Relaxed structures from a DFT study of SiGe (F-43m) with Se on 1.56% of the Si sites (3.7×10²⁰ cm⁻³); ordered alloy, periodic array of neutral dopants, at the undoped r2SCAN lattice

They can include metastable forms, forms that only their symmetry keeps from distorting, and reference structures, such as a clean host or a free molecule. Many lattices were held, and may come from another functional.

A doped cell (64 Ge, 1 Se and 63 Si atoms), relaxed in r2SCAN on the undoped crystal's lattice:
128
Lattice="0 11.0936 11.0936 11.0936 0 11.0936 11.0936 11.0936 0" pbc="T T T"
Ge 0 0 0
Ge 2.773 2.773 0
Ge 5.546 5.547 0.001
Ge 8.32 8.32 0
Si 1.39 1.384 1.384
Si 4.16 4.159 1.387
Si 6.935 6.934 1.387
Si 9.709 9.704 1.384
Ge 2.773 0 2.773
Ge 0.008 2.773 2.773
Ge 5.547 2.773 2.773
Ge 2.775 5.547 2.773
Ge 8.32 5.547 2.773
Ge 5.546 8.319 2.773
Ge 11.094 8.32 2.773
Ge 8.321 11.086 2.773
Si 9.725 12.462 4.146
Si 4.16 1.387 4.159
Si 1.391 4.16 4.16
Si 6.933 4.16 4.16
Si 4.16 6.934 4.161
Si 9.707 6.934 4.159
Si 6.933 9.703 4.16
Si 12.48 9.707 4.157
Ge 5.546 0.001 5.547
Ge 2.775 2.773 5.547
Ge 8.32 2.773 5.547
Ge 0.008 5.548 5.548
Ge 5.547 5.547 5.547
Ge 11.092 5.547 5.547
Ge 2.773 8.32 5.547
Ge 8.321 8.319 5.547
Ge 13.861 8.326 5.547
Ge 5.546 11.086 5.548
Ge 11.1 11.088 5.547
Ge 8.436 13.751 5.663
Si 6.935 1.387 6.934
Si 4.16 4.161 6.934
Si 9.707 4.159 6.934
Si 1.39 6.936 6.936
Si 6.932 6.934 6.934
Si 12.481 6.932 6.932
Si 4.158 9.704 6.936
Si 9.705 9.708 6.932
Si 15.255 9.706 6.932
Si 12.48 12.482 6.932
Si 6.92 12.462 6.952
Si 9.725 15.268 6.952
Ge 8.32 0 8.32
Ge 5.546 2.773 8.319
Ge 11.094 2.773 8.32
Ge 2.773 5.547 8.32
Ge 8.321 5.547 8.319
Ge 13.861 5.547 8.326
Ge 0 8.32 8.32
Ge 5.547 8.32 8.32
Ge 11.093 8.32 8.32
Ge 16.64 8.326 8.326
Ge 2.773 11.093 8.32
Ge 8.321 11.088 8.326
Ge 13.867 11.094 8.32
Ge 5.546 13.866 8.328
Ge 11.1 13.866 8.326
Ge 8.321 16.641 8.328
Si 9.709 1.384 9.704
Si 6.933 4.16 9.703
Si 12.48 4.157 9.707
Si 4.158 6.936 9.704
Si 9.705 6.932 9.708
Si 15.255 6.932 9.706
Si 1.387 9.707 9.707
Si 6.93 9.707 9.707
Si 12.48 9.707 9.707
Si 18.03 9.707 9.707
Si 4.158 12.478 9.71
Si 9.705 12.482 9.706
Si 15.255 12.482 9.708
Si 6.933 15.254 9.711
Si 12.48 15.257 9.707
Si 9.709 18.03 9.71
Ge 8.321 2.773 11.086
Ge 5.546 5.548 11.086
Ge 11.1 5.547 11.088
Ge 2.773 8.32 11.093
Ge 8.321 8.326 11.088
Ge 13.867 8.32 11.094
Ge 5.547 11.094 11.094
Ge 11.093 11.094 11.094
Ge 16.64 11.088 11.088
Ge 8.321 13.867 11.095
Ge 13.861 13.866 11.088
Ge 11.094 16.64 11.094
Si 9.725 4.146 12.462
Si 12.48 6.932 12.482
Si 6.92 6.952 12.462
Si 4.158 9.71 12.478
Si 9.705 9.706 12.482
Si 15.255 9.708 12.482
Si 6.932 12.48 12.48
Si 12.481 12.482 12.482
Si 18.041 12.462 12.462
Si 9.707 15.255 12.48
Si 15.235 15.268 12.462
Si 12.477 18.03 12.478
Ge 8.436 5.663 13.751
Ge 16.524 13.751 13.751
Ge 5.546 8.328 13.866
Ge 11.1 8.326 13.866
Ge 8.321 11.095 13.867
Ge 13.861 11.088 13.866
Ge 11.092 13.867 13.867
Ge 13.859 16.641 13.866
Si 15.235 18.046 15.24
Si 9.725 6.952 15.268
Si 6.933 9.711 15.254
Si 12.48 9.707 15.257
Si 9.707 12.48 15.255
Si 15.235 12.462 15.268
Si 12.476 15.254 15.254
Se 18.027 15.254 15.254
Ge 8.321 8.328 16.641
Ge 11.094 11.094 16.64
Ge 13.859 13.866 16.641
Ge 16.524 16.757 16.757
Si 9.709 9.71 18.03
Si 12.477 12.478 18.03
Si 15.235 15.24 18.046
Si 18.041 18.046 18.046

A doped cell (64 Ge, 1 Se and 63 Si atoms), relaxed in r2SCAN on the undoped crystal's lattice:
128
Lattice="0 11.0936 11.0936 11.0936 0 11.0936 11.0936 11.0936 0" pbc="T T T"
Ge 2.77 2.773 0.002
Ge 5.544 5.547 0.003
Ge 8.321 8.319 0.001
Si 1.383 1.392 1.39
Si 4.157 4.16 1.389
Si 6.933 6.933 1.387
Si 9.711 9.708 1.382
Ge 5.547 2.773 2.772
Ge 8.319 5.546 2.775
Ge 5.544 8.318 2.773
Ge 11.092 8.319 2.773
Ge 8.317 11.082 2.776
Si 9.737 12.48 4.113
Si 4.16 1.387 4.159
Si 1.384 4.162 4.158
Si 6.932 4.159 4.162
Si 4.157 6.931 4.16
Si 9.706 6.933 4.16
Si 6.929 9.698 4.165
Si 12.481 9.707 4.156
Ge 2.775 2.778 5.542
Ge 8.321 2.773 5.547
Ge 5.547 5.548 5.547
Ge 11.091 5.547 5.549
Ge 2.77 8.318 5.547
Ge 8.321 8.318 5.549
Ge 13.869 8.321 5.551
Ge 5.543 11.079 5.551
Ge 11.094 11.095 5.551
Ge 8.438 13.724 5.69
Si 6.934 1.387 6.933
Si 4.16 4.161 6.933
Si 9.705 4.16 6.936
Si 1.383 6.931 6.928
Si 6.934 6.931 6.936
Si 12.48 6.93 6.936
Si 4.156 9.696 6.937
Si 9.704 9.707 6.936
Si 15.257 9.712 6.93
Si 12.486 12.484 6.93
Si 9.737 15.301 6.934
Si 6.921 12.42 6.994
Ge 5.552 2.778 8.319
Ge 11.091 2.773 8.323
Ge 2.775 5.549 8.319
Ge 8.324 5.55 8.324
Ge 5.547 8.318 8.323
Ge 11.096 8.322 8.315
Ge 16.636 8.321 8.319
Ge 2.774 11.094 8.319
Ge 13.866 11.093 8.321
Ge 5.543 13.863 8.335
Ge 11.094 13.863 8.319
Ge 8.317 16.637 8.332
Ge 13.829 5.547 8.358
Ge 8.32 11.056 8.358
Si 9.704 1.392 9.711
Si 6.935 4.162 9.71
Si 12.459 4.158 9.728
Si 4.166 6.931 9.711
Si 9.712 6.939 9.71
Si 15.251 6.93 9.707
Si 1.387 9.707 9.706
Si 6.932 9.686 9.728
Si 12.481 9.707 9.707
Si 18.031 9.707 9.707
Si 4.156 12.476 9.717
Si 9.704 12.478 9.707
Si 15.257 12.484 9.702
Si 6.929 15.249 9.715
Si 12.481 15.258 9.707
Si 9.711 18.032 9.706
Ge 11.096 0.005 11.091
Ge 8.356 2.814 11.1
Ge 11.086 5.545 11.101
Ge 5.588 5.582 11.1
Ge 2.778 8.323 11.091
Ge 8.318 8.313 11.101
Ge 13.872 8.322 11.092
Ge 5.547 11.091 11.096
Ge 11.096 11.099 11.092
Ge 16.636 11.095 11.093
Ge 8.321 13.865 11.096
Ge 13.869 13.863 11.093
Ge 11.092 16.641 11.095
Si 18.075 12.48 12.45
Si 15.253 15.301 12.45
Si 9.67 4.247 12.518
Si 7.02 6.896 12.518
Si 12.477 6.939 12.475
Si 4.166 9.703 12.483
Si 9.712 9.704 12.475
Si 15.251 9.707 12.483
Si 6.934 12.477 12.482
Si 12.48 12.478 12.483
Si 9.706 15.254 12.481
Si 12.481 18.032 12.476
Ge 16.497 13.724 13.749
Ge 11.088 2.814 13.831
Ge 5.588 8.314 13.831
Ge 13.863 5.55 13.864
Ge 11.086 8.313 13.869
Ge 2.775 11.095 13.865
Ge 8.324 11.089 13.864
Ge 13.829 11.056 13.867
Ge 11.091 13.865 13.867
Ge 13.855 16.637 13.87
Ge 19.288 16.515 13.993
Si 9.67 6.896 15.167
Si 15.253 18.058 15.206
Si 6.935 9.704 15.252
Si 12.459 9.686 15.256
Si 15.194 12.42 15.266
Si 9.705 12.477 15.254
Si 12.472 15.249 15.258
Se 17.452 14.678 15.829
Ge 11.088 5.582 16.599
Ge 8.356 8.314 16.599
Ge 5.552 11.095 16.636
Ge 11.091 11.091 16.64
Ge 13.852 13.863 16.645
Ge 16.497 16.758 16.784
Si 9.704 9.703 18.021
Si 12.47 12.476 18.031
Si 18.075 18.058 18.028
Si 15.194 15.241 18.087
Ge 11.096 8.323 19.409
Ge 8.323 11.095 19.413
